Task: estimate the HSE06 result for trigonal GaAl₃N₄ (space group P3m1) (+1.2% uniaxial strain along [0001]).
Answer: computed band gap E_g 4.59 eV
Experimentally, Al0.75Ga0.25N (alloy, wurtzite, P63mc) has a band gap of 5.25 eV (film, 300 K, deep-UV photoluminescence).

Task: estimate the PBEsol result for tetragonal Na₂BaSiTe₄ (space group I4̄2m).
Answer: harmonic average of the effective mass of holes over crystal directions 0.684 m0

Q: What does PET-OMat-S (machine-learned potential) give for rhombohedral In₃Ga₂Tl₂P₇ (space group R3m)?
A: The lowest Γ-point phonon frequency excluding acoustic modes (imaginary reported as negative) is 25.68 cm-1.

Q: What does HSE06 give for ZrTa2Ge2Si4 (space group C222)?
A: The density of states within about 0.2 eV of the Fermi energy is 0.167 states/eV per atom.

Task: estimate the MACE-MPA-0 (machine-learned potential) result for cubic TaNbMoNi (space group F4̄3m).
Answer: longitudinal acoustic velocity (polycrystalline average) 5.084 km/s, polycrystalline shear wave velocity 2.248 km/s and θ_D^el 302.0 K

Q: What does r2SCAN give for rhombohedral Cs₂Rb₂BeAsP (space group R3m) (+2.25% biaxial strain in the (0001) plane, other dimensions held)?
A: The energy difference ΔE with respect to the unstrained lattice is 4.297 meV/atom and the mean biaxial stress (tension positive) is 0.728 GPa.

Task: estimate the PBEsol result for tetragonal SrCa₂LaNi (space group P4/mmm).
Answer: atomic volume 34.7 Å³ per atom

Q: What does LDA give for ZrMo3Ge2 (space group I4mm)?
A: The density of states within about 0.2 eV of the Fermi energy is 0.553 states/eV per atom.

Q: What does MACE-MPA-0 (machine-learned potential) give for trigonal ditantalum silicide (Ta₂Si) (space group P3̄m1) (-1% biaxial strain in the (10-10) plane)?
A: The atomic volume is 16.8 Å³ per atom.

Q: What does rSCAN give for tetragonal GaBP₂ (space group P4̄m2) (+2.4% biaxial strain in the (110) plane)?
A: The atomic volume is 16.1 Å³ per atom.

Task: estimate the HSE06 result for K2HgSnSe4 (space group I-42m) (+3% biaxial strain in the (001) plane).
Answer: lowest Γ-point phonon frequency excluding acoustic modes (imaginary reported as negative) 37.01 cm-1

Q: What does r2SCAN give for orthorhombic MgLa₂ (space group Cmcm) (-1% biaxial strain in the (001) plane)?
A: The lattice parameter a is 3.932 Å, the cell length b is 17.74 Å, the c-axis lattice parameter is 5.760 Å, the ρ is 4.996 g/cc, the mean nearest-neighbour (NN) spacing is 3.408 Å and the d_min(La–first shell) is 3.396 Å.